DFT results

* CoNi4Si10 [R-3m, no. 166], under uniaxial strain of +2% in the [0001] direction: GGA-PBEsol density of states within about 0.4 eV of the Fermi level 0.239 states/eV per atom, energy relative to the unstrained cell 3.850 meV/atom, uniaxial stress, positive in tension 4.582 GPa
* SrS [Fm-3m], on the lattice of SrSe: GGA-PBE bulk modulus 28 GPa [measured: unstrained SrS (Fm-3m): bulk modulus 58 GPa (powder)]
* SrAg2Zn2 [I4/mmm]: GGA-PBE density of states within about 0.2 eV of the Fermi level 0.454 states/eV per atom
* GaInO3 [R32, no. 155]: PBE0@PBE calculated band gap 3.57 eV [measured: GaInO3 (β-Ga2O3 type, C2/m): band gap 3.3 eV (approximate)]
* O6RuSr2Zr [I4/m, no. 87], (001) biaxial strain, ε = +3.6%: HSE largest spin moment on one atom 1.584 μB
* AlAs2Ga2N [I-4m2, no. 119]: PET-OMAD-S (machine-learned potential) formation energy -0.21 eV per atom
* Mn2O5Sr2 [P4/mmm, no. 123], initially P4/mmm: SCAN (remark: not the ground state; doubtful: it includes the strain energy of another functional's geometry) energy relative to the Pbam structure 46.25 meV/atom
* ordered Sn0.125Si0.375Ge0.5 [Cm, no. 8], (001) biaxial strain, ε = -0.8%: GFN1-xTB (tight binding) energy relative to the unstrained cell 1.343 meV/atom, mean in-plane stress, positive in tension -1.102 GPa
* HfO8V3 [Pmmm, no. 47]: optB88-vdW net magnetic moment 0.25 μB per atom
* Cd2MgS3 [P3m1], +3.6% biaxial strain in the (0001) plane, other dimensions held: GGA-PBEsol hole mass (harmonic mean over directions) 0.468 m_e, energy relative to the unstrained cell 24.82 meV/atom, mean in-plane stress, positive in tension 4.319 GPa
* alpha-quartz silica, under uniaxial strain of -3.6% in the [0001] direction: GGA-PBE lattice constant a 5.053 Å, lattice constant c 5.319 Å, density 2.545 g/cm³, mean distance to the nearest neighbour 1.625 Å, shortest distance from Si to its first shell of neighbours 1.625 Å, longest distance from Si to its first shell of neighbours 1.628 Å [measured: unstrained SiO2 (P3221): a = 4.913, c = 5.405 Å (diffraction); unstrained SiO2 (α-quartz, P3221): density 2.648 g/cm³ (calculated from cell)]
* Mo4V [Fmmm, no. 69], [100] axis strained by -4.5%, remaining dimensions unchanged: PET-OMAD-S (machine-learned potential) energy relative to the unstrained cell 41.70 meV/atom, uniaxial stress, positive in tension -20.93 GPa
* ordered InP0.5As0.5 [Cm, no. 8], under uniaxial strain of -2% in the [100] direction: LDA energy relative to the unstrained cell 2.653 meV/atom, uniaxial stress, positive in tension -1.619 GPa
* CdHg2Zn3Te6 [Cm]: SevenNet-l3i5+D3(BJ) (machine-learned potential) formation energy -0.28 eV per atom
* Ba2LaNbO6 [C2/m, no. 12], (010) biaxial strain, ε = -1.6%: SevenNet-0 (machine-learned potential) energy relative to the unstrained cell 5.657 meV/atom, mean in-plane stress, positive in tension -3.493 GPa
* Ag4NiPdSn2 [P-4m2, no. 115], shear strain of +1.5% between the [001] and [110] directions: SCAN calculated band gap 0.00 eV
* SnGeS2Se2, sheet: r²SCAN (remark: doubtful) electron affinity 5.75 eV
* ω-titanium: r²SCAN density of states within about 0.2 eV of the Fermi level 0.808 states/eV per atom, mean Fermi velocity 2.160 10⁵ m/s, shear modulus (Hill average) 70.59 GPa, Young's modulus (Hill average) 176.7 GPa, energy relative to the hcp structure -16.66 meV/atom, Poisson's ratio (Hill average) 0.252 [measured: shear modulus 60 GPa (polycrystal, resonant ultrasound), Young's modulus 152 GPa (polycrystal, resonant ultrasound); Ti (P63/mmc): Poisson's ratio 0.35 (298 K)]
* ordered Mg0.5Zn0.5O [P3m1, no. 156], under uniaxial strain of -0.5% in the [1-100] direction: rigid-ion Morse (force field) energy relative to the unstrained cell 0.084 meV/atom, uniaxial stress, positive in tension -0.449 GPa
* MgSnN2 [P3m1]: LDA (remark: doubtful) elastic constant C44 47.70 GPa, Poisson's ratio (Hill average) 0.302, longitudinal speed of sound in a polycrystal 6.208 km/s, transverse speed of sound in a polycrystal 3.304 km/s, elastic Debye temperature 455.8 K
* VSnS2Se2 [P3m1], +2.25% biaxial strain in the (0001) plane: LDA net magnetic moment 0.17 μB per atom
* FeNiPt2 [P2/m, no. 10], with the lattice vectors of FeCo2Ni: GGA-PBEsol net magnetic moment 0.86 μB per atom
* Mo2N [I41/amd], +2% biaxial strain in the (110) plane: GGA-PBE calculated band gap 0.00 eV [measured: unstrained Mo2N (phase not stated): band gap 0 eV (a metal, no gap)]
* ordered Cu4Zn0.5Cd0.5O5 [R-3m, no. 166]: GGA-PBE volume 10.0 Å³ per atom
* Co5Pd2 [C2/m, no. 12]: MACE-MPA-0 (machine-learned potential) lowest optical phonon at the zone centre (negative if imaginary) 93.25 cm⁻¹
* Ru4GeSi3 [R3], -1.2% uniaxial strain along [0001]: HSE06@PBE calculated band gap 0.30 eV
* BNO2, nanosheet, +1% in-plane uniaxial strain perpendicular to the shortest lattice vector, other dimensions fixed: LDA energy relative to the unstrained cell 0.595 meV/atom, uniaxial stress, positive in tension 1.423 N/m
* MnP-type nickel monosilicide, shear strain of +4.5% between the [010] and [100] directions: WC density of states within about 0.2 eV of the Fermi level 0.256 states/eV per atom
* BaSr2Sn3O9 [P4/mmm]: PBE0@PBE calculated smallest direct gap 4.338 eV
* Heusler Co2SnTi: GGA-PBE mean Fermi velocity 3.192 10⁵ m/s, largest spin moment on one atom 1.101 μB [measured: ordered moment 1.03 μB (for Co, Moment per Co)]
* SeTeV, nanosheet, in-plane strain: -1%, biaxial: AM05 work function 5.08 eV
* Li2NiCuO4 [I-4m2]: GGA-PBE density of states within about 0.2 eV of the Fermi level 0.324 states/eV per atom